Computed values

With r²SCAN+rVV10, we obtain for a freestanding sheet of Ga3Te2Se (space group Cm) (1 monolayer) a theoretical smallest direct gap of 1.878 eV. In the lab, Ga3Te2Se (alloy, C2/m) shows a band gap of 1.78 eV (nanostructure, room-temperature photoluminescence).
Calculations on beta-Ge3N4 (space group P63/m) with PBEsol yield a lattice constant a of 8.055 Å and a lattice constant c of 3.084 Å. In experiments on it, a = 8.038, c = 3.074 Å (β).
Calculations on ScCdZnCuS4 (space group I-4) with PBEsol yield a formation energy of -0.9 eV per atom.
Calculations on the rutile vanadium(IV) oxide(001) surface (space group P42/mnm) (4.2 Å thin film) with PBEsol yield a density of states within about 0.2 eV of the Fermi level of 0.363 states/eV per atom, a spin polarisation near the Fermi level of 97.72 % and a largest spin moment on one atom of 0.577 μB.
Calculations on the B3 aluminium antimonide(110) surface (13.2 Å thin film) with HSE06 yield a theoretical smallest direct gap of 1.941 eV. When bulk AlSb (F-43m) is measured, the smallest direct gap is 2.27 eV (300 K).
With PW91, we obtain for the orthorhombic NaO4Cl(001) surface (14.2 Å thin film) a theoretical band gap of 5.7 eV.
With MACE-MPA-0 (machine-learned potential), we obtain for the ordered ZnS0.5Se0.5(11-20) surface (space group R3m) (5.9 Å thin film) a surface energy of 0.4 J/m².
With MACE-MPA-0+D3(BJ) (machine-learned potential), we obtain for a freestanding sheet of Ge2CO2 (space group I-4m2) (5L) a cleavage energy of 0.8 J/m².
Calculations on Ni4P2SbAsS4 (space group P1) with PBEsol (remark: doubtful: it includes the strain energy of another functional's geometry) yield an energy of mixing from Ni2PAsS2 and Ni2PSbS2 in the P21 structure of 6.242 meV/atom.
Calculations on ordered AgGaS1.5Te0.25Se0.25 (space group P1) with LDA (remark: doubtful: it includes the strain energy of another functional's geometry) yield a formation energy of -0.5 eV per atom.
Calculations on Nb2TaN3 (space group P-62m) with PBEsol yield a density of states within about 0.4 eV of the Fermi level of 0.105 states/eV per atom.
Calculations on In at the Ge position in ScGeSbTe4 (space group R3m) (site fraction 1/4) with rev-vdW-DF2 yield a lattice constant a of 4.194 Å, a lattice constant c of 41.39 Å, a mean distance from the doped site to its 6 nearest neighbours of 3.033 Å and a change in volume per atom of 0.748 %.
With PBEsol, we obtain for the NbLiS3(11-20) surface (space group R3c) (9.5 Å thin film) (remark: doubtful: it includes the strain energy of another functional's geometry) a surface energy of 0.4 J/m².
With PET-MAD-S 1.6+D3(BJ) (machine-learned potential), we obtain for ordered Si1.5Ge0.5C (space group C2) a bulk modulus of 154 GPa.
With PBEsol+D3(BJ), we obtain for the (110) surface plane of orthorhombic tridymite (silicon dioxide) (space group C2221) (4.4 Å thin film) (remark: doubtful: it includes the strain energy of another functional's geometry) a surface energy of 0.8 J/m². When SiO2 (phase not stated) is measured, the mean surface energy is 0.307 J/m² (silica).
With LDA, we obtain for Hg at the Ag position in AgLiCl2 (space group I41/amd) (site fraction 1/8) a lattice constant a of 5.246 Å, a lattice constant c of 10.59 Å, a mean distance from the doped site to its 6 nearest neighbours of 2.833 Å and a change in volume per atom of 2.536 %.
Calculations on the (11-20) surface of In2NP (space group R3m) (3.8 Å film) with LDA yield an ionization potential of 5.5 eV.
With r²SCAN, we obtain for a sheet of TaSe2 a density of states within about 0.4 eV of the Fermi level of 0.480 states/eV per atom.
With RPBE+D3, we obtain for Te at the As position (next to 4 In) in GaIn2As2Sb (space group P3m1) (site fraction 1/8) a density of states within about 0.4 eV of the Fermi level of 0.129 states/eV per atom.
Calculations on Pb substituting for Mg in Li2Mg (space group Cmcm) (1 in 12) with PBE yield a density of states within about 0.4 eV of the Fermi level of 0.450 states/eV per atom.
Calculations on the (010) surface of diaspore (HAlO2) (space group Pnma) (7.1 Å film) with PBE0@PBE yield an ionization potential of 8.3 eV.
With WC, we obtain for neutral antisite Sn on the Mo sublattice in SnAlMo2Ti4 (space group R-3m) (calculated in a cell of 32 atoms) a density of states within about 0.4 eV of the Fermi level of 0.673 states/eV per atom.
With vdW-DF-C09, we obtain for the GaInNSb(11-20) surface (space group P3m1) (7.8 Å thin film) (remark: doubtful: it includes the strain energy of another functional's geometry) a surface energy of 0.4 J/m².
With r²SCAN+D3(BJ), we obtain for Al5Ga3Te3Se3S2 (space group Pm) a mean electron effective mass of 0.50 electron masses.
Calculations on the rock-salt lead(II) telluride(001) surface (space group Fm-3m) (16.1 Å thin film) with PBEsol yield a surface energy of 0.2 J/m².
With WC, we obtain for Cs4PF (space group Pmn21) (remark: doubtful) a density of states within about 0.4 eV of the Fermi level of 0.172 states/eV per atom.
Calculations on the AlGaInAs3(100) surface (space group Imm2) (6.2 Å thin film) with PBEsol yield a mean distance to the nearest neighbour of 2.493 Å, a distance between the film's outermost nuclei of 4.732 Å and a shortest distance between two atoms of 2.455 Å.
Calculations on ordered SrZr0.5Ti0.5O3 (space group P4mm) with PBEsol yield a volume of 13 Å³ per atom.
Calculations on Cd3SSe2 (space group Imm2) with r²SCAN yield a volume of 28 Å³ per atom.
With PBE, we obtain for α-cadmium(II) sulfate a lattice constant a of 6.571 Å, a lattice constant b of 4.870 Å, a lattice constant c of 4.898 Å, a density of 4.418 g/cm³, a mean distance to the nearest neighbour of 1.624 Å and a shortest distance between two atoms of 1.483 Å. As measured, CdSO4 (Pmn21) has a = 6.558, b = 4.698, c = 4.719 Å (diffraction, on the paper's own axes) and a density of 4.69 g/cm³ (orthorhombic, 298 K).
Calculations on the (110) surface of bcc Fe (space group Im-3m) (9.9 Å film) with PBE yield a net magnetic moment of 2.2 μB per atom.
Calculations on the SnPbTe2(11-20) surface (space group R-3m) (4.5 Å thin film) with WC yield an electron affinity of 3.5 eV.